{"formula": "LiTlSe", "sg": "P4/nmm, #129", "xc": "DFT (r2SCAN)", "clamped-ion permittivity ε_∞ computed with the r2SCAN functional": 7.93}
{"formula": "LiBrF2", "sg": "C2/m, #12", "xc": "DFT (r2SCAN)", "clamped-ion permittivity ε_∞ computed with the r2SCAN functional": 3.03}
{"formula": "cesium aluminum bromide", "sg": "Pnma, #62", "xc": "DFT (r2SCAN)", "clamped-ion permittivity ε_∞ computed with the r2SCAN functional": 2.76}
{"formula": "GaSiS", "sg": "R-3m", "xc": "DFT (r2SCAN)", "clamped-ion permittivity ε_∞ computed with the r2SCAN functional": 7.36}
{"formula": "lutetium oxide iodide", "sg": "P4/nmm, #129", "xc": "DFT (r2SCAN)", "clamped-ion permittivity ε_∞ computed with the r2SCAN functional": 4.59}
{"formula": "Tl2Al2Sb2O7", "sg": "P-3m1, #164", "xc": "DFT (r2SCAN)", "clamped-ion permittivity ε_∞ computed with the r2SCAN functional": 3.70}
{"formula": "Cs2Nb3TcO12", "sg": "Pmn21, #31", "xc": "DFT (r2SCAN)", "clamped-ion permittivity ε_∞ computed with the r2SCAN functional": 4.97}
{"formula": "Li2HF", "sg": "Pmc21, #26", "xc": "DFT (r2SCAN)", "clamped-ion permittivity ε_∞ computed with the r2SCAN functional": 2.28}
{"formula": "Na2Li3AuO4", "sg": "C2/m, #12", "xc": "DFT (r2SCAN)", "clamped-ion permittivity ε_∞ computed with the r2SCAN functional": 3.37}
{"formula": "disodium hexachloropalladate", "sg": "R-3, #148", "xc": "DFT (r2SCAN)", "clamped-ion permittivity ε_∞ computed with the r2SCAN functional": 4.18}
{"formula": "calcium titanium trioxide", "sg": "R3c, #161", "xc": "DFT (r2SCAN)", "clamped-ion permittivity ε_∞ computed with the r2SCAN functional": 5.23, "observed": "CaTiO3 (Pnma): electronic permittivity 6 (square of refractive index)"}
{"formula": "TeO2", "sg": "P41212", "xc": "DFT (r2SCAN)", "clamped-ion permittivity ε_∞ computed with the r2SCAN functional": 4.20, "observed": "electronic permittivity 5.38 (alpha, tetragonal paratellurite, single crystal, along c, 300 K, FT-IR reflectance)"}